formula & space group & system & theory & calculated band gap [eV] & experiment \\
\hline
ordered Cd0.5Zn0.5Se (11-20) surface & R3m & 8.3 Å thick & HSE06@PBE & 2.48 & bulk Cd0.5Zn0.5Se (alloy, F-43m): band gap 2.1 eV (experimental value quoted from Adachi's 2009 compilation) \\
Hg3O2Cl2 & P21/c & - & PBE+D4 & 0.35 & - \\
zinc-blende BeS & - & - & r2SCAN0 & 5.09 & band gap 5.5 eV \\
ordered MoS1.5Te0.5 & Cm & - & GLLB-SC & 1.27 & - \\
K2MgZnF6 & Fm-3m & - & GW (G₀W₀@PBE) & 9.83 & - \\
SiGe9 & Cm & - & HSE06 & 0.79 & - \\
InSe & Pnnm & - & PBE & 0.87 & InSe (phase not stated): band gap 1.2 eV (direct, bulk) \\
orthorhombic GeS & Pnma & sheet, 3 layers & PBE0@PBE & 2.58 & GeS (Pnma): band gap 1.6 eV (nanostructure, 60 layers, absorption edge) \\
diamond cubic Si (111) surface & Fd-3m & 12.6 Å thick hydrogen-passivated film & r2SCAN & 1.19 & bulk Si (diamond structure, Fd-3m): band gap 1.12 eV \\
LiI & - & (110) film, with a thickness of about 10 Å & HSE03 & 4.31 & - \\
Bi2O2Se (101) surface & I4/mmm & 11.2 Å thick & LDA & 1.22 & - \\
chalcopyrite MgSiAs2 & I-42d & - & r2SCAN & 1.52 & band gap 1.83 eV \\
wurtzite CdTe (10-10) surface & P63mc & 4.0 Å thick & r2SCAN+rVV10 & 2.07 & CdTe (P63mc): band gap 1.47 eV (film, UV-Vis absorption) \\
CuPt-ordered In0.5Ga0.5As (11-20) surface & R3m & 8.3 Å thick & PBEsol & 1.03 & In0.5Ga0.5As (alloy): band gap 0.8 eV (polycrystal, 100 K, direct, n = 5e16 to 2.5e18 cm-3, photoconductivity) \\
body-centered cubic W (111) surface & - & 5.5 Å thick & PBE & 0.00 & bulk W (Im-3m): band gap 0 eV (a metal, no gap) \\
InB2P3 & Imm2 & - & PBEsol+D3(BJ) & 0.00 & - \\
LiNbO3 (001) surface & C2/c & 9.8 Å thick & HSEsol & 4.15 & bulk LiNbO3 (R3c): optical gap 3.91 eV (UV absorption edge at an absorption coefficient of 20 cm-1) \\
ordered CdSe0.5Te0.5 (11-20) surface & P3m1 & 4.4 Å thick & HSE06@PBE & 2.93 & - \\
wurtzite GaAs (10-10) surface & P63mc & 3.4 Å thick & HSE06@PBE & 2.45 & bulk GaAs (phase not stated): band gap 1.43 eV (E0 gap) \\
Zn2Al5 & C2/m & - & PBEsol & 0.00 & - \\
TiNbSi4 & Pmma & - & r2SCAN & 0.00 & - \\
Mg4Ge2SnSiN8 & P1 & - & HSE06@PBE & 3.68 & - \\
pyrite-type PdSe2 (110) surface & - & 6.7 Å thick & r2SCAN & 0.00 & bulk PdSe2 (distorted pyrite-type orthorhombic, Pbca): band gap 0.4 eV \\
Lu3Pt2NiBi3 & Imm2 & - & PBEsol & 0.00 & - \\